First-principles data

Calculations on tetragonal Pb2OF2 (P4_2/nmc) with PBE yield a volume per atom of 20.7 Å^3/atom. Measurements on Pb2OF2 (P42/nmc) find a volume of 19.02 Å³/atom (diffraction). With r²SCAN, we obtain for Rb17Gd5O16 (P-1) a volume per atom of 24.7 Å^3/atom. Calculations on tetragonal CoI6 (I-4) with r2SCAN+U yield a volume per atom of 68.3 Å^3/atom. With r2SCAN+U, we obtain for Mn2V4O13 (P-1) a volume per atom of 14.4 Å^3/atom. With r²SCAN, we obtain for orthorhombic LiCu2Sn (Pmmn) a volume per atom of 14.5 Å^3/atom. With PBE, we obtain for orthorhombic NaLaMn2O6 (Imma) a volume per atom of 12.2 Å^3/atom. Calculations on rhombohedral Ga2Zr4TiN3 (R3m) with PBE yield a volume per atom of 14.8 Å^3/atom. Calculations on hexagonal CsMnF4 (P-62m) with r2SCAN+U+rVV10 yield a volume per atom of 16.9 Å^3/atom. In experiments on CsMnF4 (P4/nmm), the volume is 16.66 Å³/atom (diffraction).